CAM-B3LYP predicts that lithium gallium oxide (LiGaO2) [Pna21, no. 33] (geometry: r2SCAN) has a calculated energy gap of 8.25 eV. In experiments on it, the band gap is 5.6 eV (orthorhombic). B3LYP gives α-vanadium(V) oxide [Pmmn, no. 59] a calculated energy gap of 3.95 eV. In experiments on it, the band gap is 2.35 eV. hybrid DFT (HSE06) gives K2FeGe3Se8 [P21, no. 4] a calculated energy gap of 2.33 eV. In the lab, K2FeGe3Se8 (P21) shows a band gap of 1.95 eV (monoclinic). hybrid DFT (HSE06) predicts that thallium selenoiodide (Tl6SeI4) [P4/mnc, no. 128] (based on the r²SCAN-rVV10 crystal structure) has a calculated energy gap of 1.91 eV. Experimentally, it has a band gap of 1.86 eV (single crystal, indirect). G0W0@r2SCAN predicts that calcium ferrite-type strontium indate (geometry: r2SCAN) has a calculated energy gap of 3.87 eV. In experiments on it, the band gap is 3.6 eV (tunnel structure). revPBE+D3 predicts that NaOsO3 [Pnma] has a calculated energy gap of 0.14 eV. Experimentally, it has a band gap of 0.1 eV (extrapolated to 0 K, by optical conductivity). B3LYP predicts that ZnCr2O4 [Fd-3m] has a calculated energy gap of 4.69 eV. B3LYP gives La3CuO2S3 [Pnma] a calculated energy gap of 2.41 eV. B3LYP predicts that cubic rubidium hexabromostannate (based on the r²SCAN-rVV10 crystal structure) has a calculated energy gap of 2.49 eV. r2SCANh predicts that galena (lead(II) sulfide) [Fm-3m, no. 225] (based on the r²SCAN-rVV10 crystal structure) has a calculated energy gap of 0.96 eV. Experiment gives PbS (Fm-3m) a band gap of 0.41 eV (powder, diffuse reflectance). vdW-DF-cx predicts that chromium tetraphosphide (CrP4) [C2/c, no. 15] has a calculated energy gap of 0.00 eV. hybrid DFT (HSE06) gives KEuGeS4 [P21] (on the r2SCAN+rVV10 structure) a calculated energy gap of 0.77 eV. In experiments on it, the band gap is 1.71 eV.